| crystal | symmetry | case | theory | remark | E_vac − E_F [eV] | measured |
|---|---|---|---|---|---|---|
| Ga13C2(11-20) slab | R-3m | 7.6 Å film | PBEsol | - | 4.14 | - |
| Cu2Sb2Se5 | P-3m1 | free-standing 2D crystal, 1 layer | PBE+D3(BJ) | - | 4.88 | - |
| C54 TiGe2 | Fddd | (100) surface, 5.0 Å film | PBEsol | - | 4.05 | - |
| NbWS4 | Pmma | free-standing 2D crystal, 1 layer | PBE+D3(BJ) | - | 5.87 | - |
| MgCuAl2(0 0 1) slab | Cmcm | 7.0 Å film | PBEsol | - | 3.98 | - |
| ruthenium oxide(0 0 1) slab | P4_2/mnm | 4.7 Å film | PBEsol | - | 4.59 | RuO2 (P42/mnm): work function 5 eV |
| NbSSe | R3m | sheet, 1 layer | LDA | doubtful | 5.87 | - |
| IrO2 | P42/mnm | (110) surface, 6.4 Å film | r2SCAN | - | 5.99 | - |
| ScInN2(1 0 0) slab | C2/m | 9.7 Å film | PBEsol | - | 4.02 | - |
| B1 zirconium mononitride(0 0 1) slab | - | 13.7 Å film | PW91 | - | 2.02 | ZrN (Fm-3m): work function 3.9 eV |
| VSnS4 | P2/m | free-standing 2D crystal, 2 layers | PBE+D3(BJ) | - | 5.96 | - |
| TaNb2C3(10-10) slab | P-3m1 | 10.9 Å film | PBEsol | - | 4.11 | - |
| Sn2SbBr(11-20) slab | P-6m2 | 6.4 Å film | PBEsol | - | 4.66 | - |
| TiTaGe2Si2 | C2 | (100) surface, 8.5 Å film | r2SCAN | - | 4.31 | - |
| TiIrSi2(0 0 1) slab | P2_1/m | 18.1 Å film | r2SCAN | - | 4.99 | - |
| NiAl | P213 | (001) surface, 11.6 Å film | PW91 | - | 4.36 | NiAl (Pm-3m): work function 4.8 eV (single crystal, (110) face) |
| TiAl3-type NbGa3(1 0 0) slab | - | 5.7 Å film | PBE | - | 4.38 | - |
| InGaO2 | - | sheet | PW91 | doubtful | 4.45 | - |
| SnMoS4 | C2/m | free-standing 2D crystal, 1 layer | LDA | - | 6.14 | - |
| TaNbCN(1 0 0) slab | Imm2 | 4.5 Å film | PBE | - | 4.02 | - |
| WMo2Si6 | - | slab cut parallel to the (001) plane, about 10 Å thick ({100} on the underlying tetragonal axes) | AM05 | - | 4.58 | - |
| elemental silver(0 0 1) slab | - | 10.4 Å film | LDA | - | 4.70 | work function 4.64 eV (fcc, single crystal, (001) face) |
| elemental antimony | - | slab cut parallel to the (0001) plane, about 15 Å thick, with Ge for the outermost Sb | PBEsol | - | 4.64 | - |
| In | I4/mmm | (101) surface, 12.9 Å film | PBEsol+D3(BJ)+SOC | - | 3.83 | In (I4/mmm): work function 4.09 eV (polycrystal, photoelectric effect) |